Calculated properties

When TaNb5Ga2 in P-4m2 is calculated with r2SCAN, the formation enthalpy is -0.2 eV/atom. When V2BeO6 in C2, no. 5 is calculated with r²SCAN+U, the formation enthalpy is -2.5 eV/atom. When Ba(IO3)2 in C2/c is calculated with r²SCAN+rVV10, the cell volume per atom is 18 A^3/atom. We ran r2SCAN on BeSiO3 in Cc, no. 9 and found that its modulus of elasticity in shear is 75 GPa and its tensile modulus is 180 GPa. When Bi6PoTe2 in P-3m1, no. 164 is calculated with r²SCAN+D4, the cell volume per atom is 35 A^3/atom. When AgCu2TaTe4 in P-42m (temperature: 300) is calculated with Boltzmann equation in PET-MAD, on a structure that the potential relaxed and DFT didn't, the direction-averaged lattice thermal conductivity at room temperature from the phonon BTE with a machine-learning interatomic potential is 3.17 W/(m·K), the lattice thermal conductivity along the most conductive direction at room temperature from the Boltzmann transport equation with a machine-learned potential is 3.49 W/(m·K), the Boltzmann-transport lattice thermal conductivity κ_l along the poorest-conducting direction at room temperature from a machine-learned force field is 2.53 W/(m·K), the κ_ph anisotropy ratio (max/min, 300 K, MLFF + BTE) is 1.38, the MLIP-BTE average κ_lat at room temperature with no isotope scattering is 3.19 W/(m·K) and the mode-averaged relative phonon linewidth ⟨Γ/ω⟩ (MLFF + BTE, 300 K) is 1.87 %. We ran r2SCAN on CoFe2V in F-43m, no. 216 and found that its crystallographic density D_x is 7.81 g cm⁻³, its ΔE vs. competing phases is 70 meV per atom, its crystal binding energy relative to isolated atoms is 4.78 eV/atom and its electronic DOS g(E_F) is 0.55 per eV per atom. We ran r²SCAN+rVV10, from the optical spectrum on Na3W2O7 in P42/mnm and found that its plasma frequency ω_p of the free electrons is 2.88 eV. When NiBaK2O3 in P4/mmm, no. 123 is calculated with r²SCAN+U, the bulk modulus B_0 is 49 GPa. We ran r²SCAN+rVV10 on DyNaS2 in R-3m, no. 166 (remark: 4f levels left out) and found that its computed Kane energy E_P of the lowest direct interband transition is 2.52 eV. When SrGe2O5 in Cmce, no. 64 is calculated with r2SCAN, the modulus of elasticity in shear is 67 GPa and the tensile modulus is 169 GPa. We ran DD-RSH-CAM on K4Ni3Si12P8 in Pm-3n and found that its computed electronic band gap is 0.6 eV. We ran PBEsol on Li2ZnGeSe4 in I-4 and found that its bulk modulus B_0 is 38 GPa. We ran isotropic Eliashberg theory in r²SCAN on Sc2Tc3Ni in R-3m (spin-orbit: if heavy) and found that its superconducting T_c within the isotropic approximation to Eliashberg theory is 2.1 K. When ZnCdSi2As2P2 in P1, no. 1 (carriers: holes) is calculated with PBEsol, with HSE06's band energies (remark: not converged), the magnitude of the Seebeck coefficient at a hole concentration of 10¹⁸ cm⁻³ in that model is 380 μV K⁻¹. When SnCaSe2 in R-3m, no. 166 is calculated with HSE06, the computed electronic band gap is 1.4 eV. When Sn6TlZn7Rb3Sb10 in R3c, no. 161 (temperature: 300) is calculated with r2SCAN, the κ_L,c(300 K) from DFT (r2SCAN) + phonon BTE is 0.40 W/(m·K). When Si16C15N in I-43m, no. 217 is calculated with r²SCAN, from the optical spectrum, the plasma frequency ω_p of the free electrons is 3.07 eV. We ran r2SCAN on a (0001) slab of BiSn2Rh3 in P-62m, no. 189 and found that its surface formation energy is 1.2 J/m^2. When chalcopyrite AlCuTe2 is calculated with full matrix elements in PBEsol, on HSE06's bands, the full-matrix-element hole mobility is 410 cm² V⁻¹ s⁻¹. When Mg7Si2Bi2 in Fd-3m, no. 227 is calculated with r2SCAN, the total magnetic moment per atom is 0.0 μB per atom. We ran r2SCAN on PbZn11 in I41/amd, no. 141 and found that its cell volume per atom is 16 A^3/atom. We ran r2SCAN on Al3Mn4Si5 in P4mm, no. 99 and found that its bulk modulus B_0 is 185 GPa. We ran r²SCAN, of the electrons alone, at long wavelengths on SrS2O6 in R-3, no. 148 and found that its birefringence magnitude is 0.099 and its index of refraction (n) is 1.664. We ran r²SCAN+U on Gd2CuTiO6 in P-1 and found that its total magnetic moment per atom is 0.0 μB per atom. Experiment gives Co2P (Pnma) a volume of 10.92 Å³/atom (diffraction). When Co2P in Fm-3m, no. 225 is calculated with r2SCAN, the cell volume per atom is 11 A^3/atom. We ran Boltzmann equation in r²SCAN+rVV10 on Tl3GeTe3 in R-3, no. 148 (temperature: 300) and found that its r2SCAN BTE lattice thermal conductivity at room temperature, averaged over x, y and z is 0.25 W/(m·K), its smallest principal value of the lattice thermal conductivity tensor at room temperature from the Boltzmann transport equation with r²SCAN is 0.21 W/(m·K), its ratio of maximum to minimum directional lattice thermal conductivity at room temperature from the Boltzmann transport equation with the r2SCAN functional is 1.30, its average frequency-normalised phonon linewidth at room temperature (Boltzmann transport, r2SCAN) is 6.87 % and its relative coherence contribution to the lattice thermal conductivity at room temperature (BTE, r2SCAN) is 39.27 %. We ran r2SCAN on Ti2B2N in R-3m and found that its total magnetic moment per atom is 0.0 μB per atom. We ran r2SCAN on Cs2TiSnW2O16As2 in P1, no. 1 and found that its cell volume per atom is 18 A^3/atom. When Ga4As4H4ICl3 in Pm, no. 6 is calculated with r²SCAN+rVV10 with independent particles and HSE06's gap, where absorption reaches 1 per μm (remark: 0.44 eV above the gap), the photon energy at α = 1 × 10⁴ cm⁻¹ is 2.09 eV. When Mg14Ti7O12N9 in P-3m1 is calculated with r²SCAN, for the best-conducting or the mean polarisation, the energy of the lowest-lying plasmon mode for the most conducting or the mean polarization is 1.66 eV. When Mo3Ca2O8 in P63mc, no. 186 is calculated with HSE06, the formation enthalpy is -2.3 eV/atom.